DFT results

LaNi2Si2 (100) surface [I4/mmm, No. 139], 8.2 Å thin film by r²SCAN (remark: doubtful) → electronic density of states near the Fermi level (within about 0.2 eV) 0.671 states/eV per atom
BiSbTe3 [R3m, No. 160] by PBE+D3 (remark: doubtful: it includes the strain energy of another functional's geometry) → ΔHf -0.18 eV per atom
K2NaAu3Sb2 [R-3m, No. 166] by PET-MAD-S 1.6 (machine-learned potential) → ΔHf -0.46 eV per atom
tetragonal SrTiO3 [I4/mcm], (100) surface, 8.2 Å film by PBE → E_vac − E_CBM 3.73 eV; vs measured: SrTiO3 (perovskite, Pm-3m): electron affinity = 4.1 eV (single crystal)
Si3C2Sn [P3m1, No. 156] by PBE → bulk modulus K 103 GPa
cubic BP (110) surface, 12.8 Å thin film by r²SCAN+D3(BJ) → E_vac − E_CBM 5.05 eV
Pb2ZrTiO6 [P4mm, No. 99], Bi replacing Pb (site 2 of 2), 1 in every 8 substituted by vdW-DF-cx → theoretical HOMO-LUMO gap 0.000 eV
CaHg [Cmmm, No. 65], neutral vacancy on the Hg sublattice, +1% biaxial strain in the (110) plane, 32-atom supercell by PBEsol → average outward displacement of the defect's nearest neighbors 0.012 Å, maximum host-atom displacement Δr_max 0.022 Å
GeTiO3 [R-3, No. 148], 2D sheet, 2-layer by LDA (remark: doubtful: the cells may differ in a second way, such as a distortion that only some of them made, so their differences needn't come from the stated change) → ionization energy 5.51 eV
HfZr4O10 [I4/m] by PBE (remark: doubtful) → harmonic mean of the directional hole effective masses 0.701 m_e
hexagonal-diamond Ge [P63/mmc], (10-10) surface, 10.4 Å film, hydrogen-capped by PBEsol → theoretical direct gap Eg,dir 0.652 eV
Ga3AlSb4 [Cm, No. 8], neutral Ga on the Al site (site 1 of 2), pure-element reservoirs, 32-atom supercell by PET-MAD-S 1.6 (machine-learned potential) → energy of formation 0.03 eV
Si2CGe (100) surface [Pmn21, No. 31], 6.6 Å thin film by PBE+D3(BJ) (remark: doubtful: it includes the strain energy of another functional's geometry) → surface formation energy 0.98 J/m2
GaAlSb2 [Pm, No. 6], neutral vacancy on the Al sublattice (site 1 of 3), pure-element reservoirs, 24-atom supercell by PBEsol → energy of formation 2.12 eV
In2TeSe [P3m1] by PET-MAD-S 1.6+D3(BJ) (machine-learned potential) → Hill-averaged shear modulus GH 15.08 GPa, Young's modulus (Voigt–Reuss–Hill average) 38.15 GPa, elastic modulus C11 61.39 GPa, elastic modulus C12 20.69 GPa, elastic modulus C13 12.74 GPa, elastic modulus C33 37.40 GPa
MgCd2O3 (11-20) surface [P3m1, No. 156], 7.0 Å thin film by PBE → ionization energy 5.58 eV